When Sn3ZnO4 (Amm2) is calculated with HSE06+D3, the cell parameter a is 3.826 Å, the cell parameter along the b axis is 7.537 Å, the cell length c is 19.37 Å, the crystal density is 5.773 g cm⁻³, the avg. NN distance r<sub>NN</sub> is 2.098 Å and the average spacing between neighboring layers is 4.843 Å. We ran PET-MAD-S 1.6 (machine-learned potential) on the (311) surface of L12 TiPt<sub>3</sub> (film thickness 7.1 Å) and found that its surface energy γ is 2.26 J/m². We ran HSE06+D3(BJ) on ordered AtBr<sub>0.5</sub>Cl<sub>2.5</sub> (Cm) (remark: doubtful: it relaxed to a cell whose proportions differ from the given one's by over 8%) and found that its formation enthalpy is -0.49 eV per atom. We ran r2SCAN+D4 on the (010) surface of CsRbHOCl (Cm) (film thickness 10.8 Å) and found that its valence band maximum below the vacuum level is 4.06 eV. We ran AM05 on Al3InGa2Te6 (Cm) and found that its density of states within about 0.4 eV of the Fermi energy is 0.363 states/eV per atom. We ran HISS on the (100) surface of In2GaAlTe4 (I-42m) (16.6 Å film) (remark: doubtful: the cells may differ in a second way, such as a distortion that only some of them made, so their differences needn't come from the stated change) and found that its calculated E<sub>gap</sub> is 0.75 eV. When Be2GeSiP4 (I-4) is calculated with OFR2, the formation enthalpy is -0.36 eV per atom. When a hafnium dopant on an indium site in indium monotelluride-II (sublattice concentration 1/16) is calculated with MS-B86bl, the density of states within about 0.4 eV of the Fermi energy is 0.437 states/eV per atom. We ran DFT-HSE06 on V<sub>2</sub>Ti<sub>2</sub>O<sub>7</sub> (P-1) (remark: doubtful: the cells may be in different spin or electronic states, so their differences needn't come from the stated change) and found that its highest spin moment of any atom is 1.571 Bohr magnetons. When the (10-10) surface of Sc<sub>2</sub>Fe<sub>3</sub>Si (P6<sub>3</sub>/mmc) (film thickness 8.5 Å) is calculated with DFT-HSE06 (remark: doubtful), the workfunction is 3.48 eV. We ran HISS on the (11-20) surface of In<sub>3</sub>GaPAs<sub>3</sub> (P3m1) (film thickness 10.5 Å) (remark: doubtful: it includes the strain energy of another functional's geometry) and found that its surface energy γ is 0.57 J/m². We ran DFT-r2SCAN on the (001) surface of InGaTe<sub>3</sub> (P2<sub>1</sub>/c) (film thickness 11.0 Å) and found that its valence band maximum below the vacuum level is 5.34 eV. In experiments on In5P3As2 (alloy, F-43m), the band gap is 0.93 eV (film, 4 K, photoluminescence). When the (100) surface of In5P3As2 (C2) (9.4 Å film) is calculated with DFT-r2SCAN, the calculated direct band gap is 1.237 eV. When the (010) surface of BaSrCrO<sub>4</sub> (P2<sub>1</sub>/m) (film thickness 11.5 Å) is calculated with DFT-HSE06, the highest spin moment of any atom is 1.613 Bohr magnetons. We ran r2SCAN+SOC on the (101) surface of V<sub>6</sub>Ga<sub>2</sub>C (I4/mmm) (film thickness 13.2 Å) and found that its workfunction is 4.32 eV. We ran DFT (LDA) on ZrCoSi (Cmcm) and found that its density of states within about 0.4 eV of the Fermi energy is 0.629 states/eV per atom. When monazite-type lanthanum arsenate is calculated with GW (G0W0@r2SCAN), the calculated widest DOS gap near the Fermi level E<sub>F</sub> is 7.159 eV and the calculated ε(lowest unoccupied) − ε(highest occupied) is 7.159 eV. We ran DFT-r2SCAN on the (110) surface of Tl<sub>2</sub>S<sub>2</sub>Te (Cmc2<sub>1</sub>) (film thickness 17.8 Å) and found that its avg. NN distance r<sub>NN</sub> is 2.690 Å, its film thickness (nucleus to nucleus) is 18.36 Å and its shortest interatomic distance is 2.387 Å. When the (100) surface of MgZn<sub>2</sub>Se<sub>3</sub> (I-4m2) (film thickness 10.1 Å) is calculated with vdW-DF3-opt1 (remark: doubtful: it includes the strain energy of another functional's geometry), the surface energy γ is 0.53 J/m². We ran DFT-r2SCAN on the (110) surface of PdNi<sub>4</sub> (I4/m) (film thickness 8.0 Å) and found that its surface energy γ is 2.48 J/m². When an iron dopant on an aluminum site in L10 manganese aluminum (sublattice concentration 1/16) is calculated with DFT-HSE06 (remark: doubtful), the cell spin magnetic moment is 57.88 Bohr magnetons. We ran DD-r2SCANH on a gallium dopant on a tin site in Ta<sub>2</sub>SnO<sub>6</sub> (C2/c) (sublattice concentration 1/4) and found that its calculated widest DOS gap near the Fermi level E<sub>F</sub> is 2.354 eV, its calculated ε(lowest unoccupied) − ε(highest occupied) is 2.354 eV, its cell spin magnetic moment is 1 Bohr magnetons and its highest spin moment of any atom is 0.417 Bohr magnetons. Experimentally, bulk CuInS2 (chalcopyrite, I-42d) has a band gap of 1.5 eV. We ran DFT-HSE06 on the (11-20) surface of copper indium sulfide (R3m) (film thickness 5.8 Å) and found that its calculated E<sub>gap</sub> is 1.16 eV. When the (110) surface of Mg<sub>2</sub>YAg (F-43m) (film thickness 12.4 Å) is calculated with HSEsol+SOC, the workfunction is 3.46 eV.